Calculated properties

We ran GW (G₀W₀@r2SCAN) on indium substituting for gallium in BaGa2B2O7 (Cmcm) (1 in 4) and found that its computed largest gap near EF is 6.142 eV and its computed energy gap between occupied and unoccupied states is 6.142 eV.

When the neutral tin vacancy in a sheet of MnSnS4 (36-atom cell) is calculated with DFT-HSE06, the computed largest gap near EF is 0.847 eV, the computed energy gap between occupied and unoccupied states is 0.847 eV, the total magnetic moment per cell is 18 Bohr magnetons and the largest local magnetic moment (spin contribution) is 3.605 Bohr magnetons.

Experiment gives undoped CdGeAs2 (I-42d) a band gap of 0.52 eV (298 K). When ruthenium substituting for germanium in chalcopyrite CdGeAs2 (25% Ru) is calculated with DFT-HSE06, the computed largest gap near EF is 0.526 eV and the computed energy gap between occupied and unoccupied states is 0.526 eV.

We ran MGGAC on the neutral sulfur vacancy (next to 6 Sr) in RaSr2S3 (P-3m1) (24-atom cell) and found that its computed largest gap near EF is 2.583 eV and its computed energy gap between occupied and unoccupied states is 0.287 eV.

When germanium substituting for arsenic in ordered AlP0.5As0.5 (Pca21) (1 in 8) is calculated with DFT-HSE06, the computed largest gap near EF is 0.867 eV and the computed energy gap between occupied and unoccupied states is 0.000 eV.

We ran PBEsol+D3(BJ) on the neutral nitrogen vacancy in K2NaAg3C6N6 (P-31m) (36-atom cell) and found that its computed largest gap near EF is 0.619 eV and its computed energy gap between occupied and unoccupied states is 0.619 eV.

When CaMnOS (Cmc21) is calculated with DFT-PBEsol (remark: not the ground state), the computed largest gap near EF is 0.656 eV and the computed energy gap between occupied and unoccupied states is 0.656 eV.

We ran r2SCAN+D3(BJ) on bromine substituting for sulfur in BeCd3S4 (I-42m) (25% Br) and found that its computed largest gap near EF is 0.557 eV and its computed energy gap between occupied and unoccupied states is 0.000 eV.

We ran DFT-HSE06 on neutral interstitial fluorine in Cd3Hg2ZnTe6 (P1) (36-atom cell) and found that its computed largest gap near EF is 1.107 eV and its computed energy gap between occupied and unoccupied states is 0.000 eV.

When the neutral oxygen self-interstitial in NiCO5 (P1) (35-atom cell) is calculated with DFT-HSE06 (remark: doubtful: a missing or small moment may come from starting with too little spin, or none), the computed largest gap near EF is 1.891 eV, the computed energy gap between occupied and unoccupied states is 1.891 eV and the total magnetic moment per cell is 10 Bohr magnetons.

In the lab, undoped MgMoO4 (C2/m) shows a band gap of 4.97 eV (single crystal, optical absorption edge). We ran DD-r2SCANH on sodium substituting for magnesium (site 1 of 2) in beta-MgMoO4 (1 in 8) (remark: doubtful) and found that its computed largest gap near EF is 3.552 eV.

When lead substituting for bismuth in Ca2BiSbO6 (R3) (1 in 4) is calculated with DD-PBE0, the computed largest gap near EF is 2.057 eV, the computed energy gap between occupied and unoccupied states is 1.443 eV, the total magnetic moment per cell is 1 Bohr magnetons and the largest local magnetic moment (spin contribution) is 0.186 Bohr magnetons.

We ran LAK on the neutral sulfur vacancy (next to 5 Sn and 1 Sr) in SrSnS2 (Pmn21) (32-atom cell) and found that its computed largest gap near EF is 0.451 eV and its computed energy gap between occupied and unoccupied states is 0.451 eV.

We ran DFT (LDA) on bismuth substituting for tin (site 2 of 2) in MgPb2Sn3Te6 (C2/m) (11.1% Bi) and found that its computed largest gap near EF is 0.422 eV and its computed energy gap between occupied and unoccupied states is 0.000 eV.

We ran DSH on bismuth substituting for arsenic in Ag2InAsTe4 (I-4) (1 in 4) and found that its computed largest gap near EF is 1.196 eV and its computed energy gap between occupied and unoccupied states is 1.196 eV.

When zinc substituting for nickel in hexagonal perovskite BaNiO3 (1 in 6) is calculated with DFT-HSE06, the computed largest gap near EF is 1.804 eV, the computed energy gap between occupied and unoccupied states is 1.298 eV, the total magnetic moment per cell is 2 Bohr magnetons and the largest local magnetic moment (spin contribution) is 0.298 Bohr magnetons.